Task: estimate the revTPSS result for IrCoSi₂ in P2₁, #4.
Answer: computed VBM–CBM gap 0.0 eV

Task: estimate the GW (G0W0 from PBE) result for HfSiO4 in F-43m (-0.75% biaxial strain in the (001) plane).
Answer: computed VBM–CBM gap 6.9 eV
As measured, unstrained HfSiO4 (amorphous) has a band gap of 6.0 eV.

Q: What does HSE06 give for PbSiO₄ in F4̄3m, #216?
A: The computed VBM–CBM gap is 2.5 eV.

Task: estimate the PBEsol result for TiWO₅ in Pmc2₁, #26.
Answer: computed VBM–CBM gap 2.3 eV

Task: estimate the PBE0 result for Pb₂AlTaO₆ in P4/mmm, #123.
Answer: computed VBM–CBM gap 3.3 eV

Q: What does LDA give for CsSnI₂Br perovskite in P4/mmm, #123 ([100] axis strained uniaxially by -1%) (remark: doubtful: the gap is so narrow that the bands may be crossed or inverted)?
A: The computed VBM–CBM gap is 0.0 eV.
In the lab, unstrained CsSnI2Br (phase not stated) shows an optical gap of 1.37 eV (Tauc plot).

Q: What does GLLB-SC give for Ti₂N₂O in Cmc2₁, #36 ((010)-plane biaxial strain: +1.5%, cell clamped out of plane)?
A: The computed VBM–CBM gap is 3.7 eV.

Q: What does HSE06 give for Cs₂NiF₆ in Fm3̄m, #225?
A: The computed VBM–CBM gap is 4.3 eV.

Task: estimate the LDA result for tetragonal WSi₂ ((001)-plane biaxial strain: -1.5%, cell clamped out of plane).
Answer: computed VBM–CBM gap 0.0 eV
As measured, WSi2 (hexagonal, P6222) has a band gap of 0.4 eV (film, resistivity vs temperature).

Task: estimate the PBEsol+D3(BJ) result for ordered ZnS₀.₅Se₀.₅ in P3m1, #156.
Answer: computed VBM–CBM gap 1.5 eV

Q: What does r²SCAN+rVV10 give for TiMoCoAl in Pmmm (+1.5% biaxial strain in the (010) plane)?
A: The computed VBM–CBM gap is 0.0 eV.

Q: What does r2SCAN give for FeCrO₃ in R32, #155?
A: The computed VBM–CBM gap is 1.2 eV.
In experiments on FeCrO3 (alloy, R-3c), the band gap is 1.67 eV (diffuse reflectance at room temperature).

Task: estimate the HSEsol result for Co4N in Pm-3m (on the lattice of Mn4N).
Answer: computed VBM–CBM gap 0.0 eV

Q: What does HSEsol give for AlInO₃ in P6₃/mmc, #194?
A: The computed VBM–CBM gap is 3.7 eV.

Q: What does WC give for a sheet of MoWTe4 (+1.5% biaxial strain in its plane)?
A: The computed VBM–CBM gap is 1.1 eV.

Q: What does HSE06@PBE give for HfGeSi₂O₈ in I4̄m2, #119 (-1% (110) biaxial strain)?
A: The computed VBM–CBM gap is 3.4 eV.

Q: What does HSE06 give for Ba₃Ti₂O₇ in Fmm2, #42?
A: The computed VBM–CBM gap is 3.6 eV.

Q: What does vdW-DF give for Na₂PtH₆ in Fm3̄m, #225?
A: The computed VBM–CBM gap is 3.8 eV.

Task: estimate the r2SCAN result for ordered KTa₀.₅Nb₀.₅O₃ in R3m, #160.
Answer: computed VBM–CBM gap 2.6 eV
Experiment gives KTa0.5Nb0.5O3 (alloy) a band gap of 3.6 eV.

Task: estimate the PBE result for PbFe₂ZrO₆ in R3, #146.
Answer: computed VBM–CBM gap 0.9 eV

Q: What does r²SCAN+rVV10 give for ordered SnS₀.₅Se₀.₅ in P4/mmm, #123?
A: The computed VBM–CBM gap is 0.0 eV.

Task: estimate the revPBE result for HfZr₂CN₂ in Imm2, #44 (+3.6% shear, axes [010] and [100]).
Answer: computed VBM–CBM gap 0.0 eV

Q: What does r2SCAN give for ScAlBN₃ in P3m1, #156?
A: The computed VBM–CBM gap is 3.1 eV.

Q: What does PBEsol give for LuScTa₂O₈ in P2, #3 ([001] axis strained uniaxially by -3%)?
A: The computed VBM–CBM gap is 4.1 eV.

Q: What does optB88-vdW give for ReNi₂Zn in Pmmm, #47 (using the MnNi₂Zn cell parameters) (remark: doubtful: it relaxed to a cell whose proportions differ from the given one's by over 8%)?
A: The computed VBM–CBM gap is 0.0 eV.

Task: estimate the PBE result for rock-salt LiCl.
Answer: computed VBM–CBM gap 6.2 eV
In experiments on it, the band gap is 9.4 eV (NaCl structure).

Task: estimate the HSE06 result for BaLuO2I in Cmcm.
Answer: computed VBM–CBM gap 4.2 eV

Q: What does optB88-vdW give for Al₇As₄Sb₃ in R3m, #160 (-0.5% (0001) biaxial strain)?
A: The computed VBM–CBM gap is 0.5 eV.
When Al7As4Sb3 (alloy, F-43m) is measured, the band gap is 1.64 eV (film, photocurrent spectrum).

Task: estimate the r2SCAN result for Ta₃Mo in P2/m, #10.
Answer: computed VBM–CBM gap 0.0 eV

Q: What does optB88-vdW give for Hf2ZrSe4Te2 in P3m1 (+1% biaxial strain in the (0001) plane)?
A: The computed VBM–CBM gap is 0.0 eV.

Task: estimate the r2SCAN result for LaScN₂ in P4/mmm, #123.
Answer: computed VBM–CBM gap 0.0 eV

Q: What does PBE give for Ba₂CoSi₂O₇ in P4̄2₁m, #113 (FM ordering)?
A: The computed VBM–CBM gap is 0.8 eV.